Computed values

When BeCd$_2$SeTe$_2$ (Imm2, orthorhombic) is calculated with GW (G0W0@r2SCAN), the calculated energy band gap is 1.99 eV.
When RuGa$_2$ (Fddd, orthorhombic) (3 GPa) is calculated with HSE06, the calculated energy band gap is 0.62 eV. Experiment gives RuGa2 (Fddd) at ambient pressure a band gap of 0.42 eV (thermal gap).
We ran r2SCAN+rVV10 on Sc$_3$NiCu$_2$ (Cmmm, orthorhombic) (-1.5% (001) biaxial strain) and found that its calculated energy band gap is 0.00 eV.
We ran HSE06 on YAgS$_2$ (P2$_1$2$_1$2$_1$, orthorhombic) (with the lattice vectors of YAgSe$_2$) (remark: doubtful) and found that its calculated energy band gap is 3.21 eV.
We ran GW (G0W0@r2SCAN) on TiRuAl$_2$ (F$\bar{4}$3m, cubic) and found that its calculated energy band gap is 0.59 eV.
We ran B1WC on InS (Pnnm) (-0.5% biaxial strain in the (001) plane) and found that its calculated energy band gap is 2.25 eV. Measurements on unstrained InS (orthorhombic, Pnnm) find a band gap of 2.11 eV (single crystal, 10 K, optical absorption).
When CoAuBi$_3$ (P2$_1$/m, monoclinic) is calculated with HSE06, the calculated energy band gap is 0.00 eV.
We ran B3LYP on Cs$_4$Na$_2$Li$_2$TeSe$_3$ (Fmm2, orthorhombic) and found that its calculated energy band gap is 3.24 eV.